According to MS2, rocksalt ZrN has an electronic DOS in a window of about ±0.2 eV centered on the Fermi energy of 0.323 states/eV per atom and an average band velocity magnitude at E_F of 10.44 10⁵ m/s. At the LAK level, rutile NiF2 (space group P42/mnm) (+2.4% biaxial strain in the (001) plane, other dimensions held) shows a net magnetic moment μ of 0.0 μB per atom. According to SevenNet-0 (machine-learned potential), ZnSiO3 (space group R32) has a heat of formation of -2.0 eV atom⁻¹. Experimentally, ZnSiO3 (phase not stated) has a formation enthalpy of -294.6 kcal/mol (298 K). At the PBEsol level, Pt shows an electronic DOS in a window of about ±0.2 eV centered on the Fermi energy of 1.761 states/eV per atom, an average band velocity magnitude at E_F of 4.385 10⁵ m/s, a VRH shear modulus G of 67.21 GPa, a VRH-averaged elastic modulus E of 187.2 GPa, a C11 of 362.0 GPa and a C12 of 255.2 GPa. Experimentally, it has a shear modulus of 60.9 GPa (fcc), a Young's modulus of 165 GPa (fcc, 298 K, annealed), a C11 of 348.7 GPa (single crystal, 300 K, inelastic X-ray scattering) and a C12 of 250.7 GPa (single crystal, 300 K). According to PBEsol, LiAsSe2 (space group R-3m) has an average electron effective mass of 0.16 m0. At the MACE-MPA-0 (machine-learned potential) level, Pb2GeSn (space group P-4m2) (remark: without LO-TO splitting) shows a highest optical phonon frequency at Γ of 146 cm^-1. According to r²SCAN, CoPt2NiGe4 (space group Pm) (+1.6% uniaxial strain along [100]) has a longest center-to-vertex distance in the Pt coordination polyhedron of 2.990 Å and a strain averaged over the two transverse directions of -0.627 %. According to PBE, B2 CoAl (space group Pm-3m) has a volumetric mass density of 6.153 g cm⁻³, a mean nearest-neighbor separation of 2.470 Å, a lattice parameter a of 2.852 Å and an average of the 8 shortest interatomic distances from the Al site of 2.470 Å. Experiment gives it a density of 6.14 g/cm³ (B2, from lattice parameters) and a = 2.86 Å. According to LDA, a nanosheet of Hg3AsSe4I (+2% biaxial strain in its plane) (remark: doubtful) has an IP of 5.9 eV. At the PBE+D3(BJ) level, In4Ga4SSe7 (space group P3m1) (-0.75% biaxial strain in the (0001) plane) shows a cell volume per atom of 26 Å^3/atom. According to LDA, MnZn (space group Pm-3m) (remark: not the ground state) has a largest local spin magnetic moment μ_spin of 2.765 Bohr magnetons. In experiments on Mn0.50Zn0.50 (alloy, β1, CsCl type, Pm-3m), the ordered moment is 3.4 μB (for Mn, canted, total Mn moment, neutron diffraction). At the MACE-MPA-0 (machine-learned potential) level, TiWSi4 (space group Amm2) (-3.6% uniaxial strain along [001], other dimensions held) (remark: doubtful: it relaxed to a cell whose proportions differ from the given one's by over 8%) shows an energy difference ΔE with respect to the unstrained lattice of 10.40 meV per atom and a σ_uniaxial (tensile > 0) of -7.197 GPa.